DFT results

DFT (PBEsol) gives Ni5PdAgBi (No. 38) a Poisson's ratio (Hill) of 0.361, a polycrystalline P-wave velocity of 4.640 km s⁻¹, a vt (polycrystal) of 2.166 km s⁻¹ and a Debye temperature from elastic constants of 306.9 K.

DFT (PBEsol) gives ZrRuRhGa (No. 216) a Poisson's ratio (Hill) of 0.304, a polycrystalline P-wave velocity of 5.798 km s⁻¹, a vt (polycrystal) of 3.078 km s⁻¹ and a Debye temperature from elastic constants of 414.3 K.

When W (Im-3m) is measured, the Poisson's ratio is 0.28 (polycrystal, 295 K), the longitudinal speed of sound is 5.2 km/s (298 K), the transverse speed of sound is 2.89 km/s (polycrystal, 295 K) and the Debye temperature is 310 K (bcc, 298 K). DFT (r2SCAN) gives tungsten (W) a Poisson's ratio (Hill) of 0.289, a polycrystalline P-wave velocity of 5.275 km s⁻¹, a vt (polycrystal) of 2.871 km s⁻¹ and a Debye temperature from elastic constants of 379.1 K.

DFT (r2SCAN) predicts that Co4Ni5Pt (No. 38) has a Poisson's ratio (Hill) of 0.323, a polycrystalline P-wave velocity of 5.629 km s⁻¹, a vt (polycrystal) of 2.876 km s⁻¹ and a Debye temperature from elastic constants of 429.3 K.